Calculated properties

## W2MoO9 [Cmmm], (001) biaxial strain, ε_∥ = -2.25%, ε_⊥ = 0
r²SCAN results
average distance from each atom to its closest neighbor: 1.879 angstrom
shortest center-to-vertex distance in the O coordination polyhedron: 1.866 angstrom
d_max from O to its first coordination shell: 1.902 angstrom

## WC-type ZrS [P-6m2]
MACE-MPA-0 (machine-learned potential) results
volume per atom: 18 Å^3/atom
expt.: ZrS (P4/nmm): volume 19.88 Å³/atom (diffraction)

## Ba2ZrTiO6 [P4/mmm], -0.5% biaxial strain parallel to (100)
GGA-PBEsol results
min. optical phonon freq. at Γ (imag. as negative): -285.7 1/cm

## Al4Ga2PNAs4 [C222]
GFN1-xTB (tight binding) results
volume per atom: 20 Å^3/atom

## Al3NPAs [P3m1], [0001] axis strained uniaxially by -1.2%
HSE results
calculated energy gap: 0.2 eV

## PtCoNi2Si4 [Pm]
GGA-PBEsol results
volume per atom: 12 Å^3/atom

## M-YNbO4
MACE-MPA-0 (machine-learned potential) results
volume per atom: 13 Å^3/atom
expt.: volume 12.36 Å³/atom (diffraction)

## HfZr2N3 [P2/m], +0.75% biaxial strain parallel to (001)
GGA-PBE results
electronic density of states near the Fermi level (within about 0.4 eV): 0.329 states/eV per atom
E_strained − E_unstrained: 1.846 meV atom⁻¹
avg. in-plane stress (+ = tension): 3.202 GPa

## SnSi3O8 [C2]
GGA-PBE results
remark: doubtful
harmonic mean of the directional hole effective masses: 4.828 m0

## L12 Pt3Ag [Pm-3m]
PET-OMat-S (machine-learned potential) results
remark: without LO-TO splitting
highest-frequency Γ mode without LO–TO splitting: 186 1/cm

## TiMoAl [F-43m]
EAM (force field) results
C11: 68.93 GPa
C12: 71.71 GPa
C44: -7.42 GPa

## Mo2SeTe3 [P3m1], -0.75% biaxial strain parallel to (0001)
rev-vdW-DF2 results
harmonic mean of the directional hole effective masses: 2.054 m0
E_strained − E_unstrained: 1.506 meV atom⁻¹
avg. in-plane stress (+ = tension): -1.264 GPa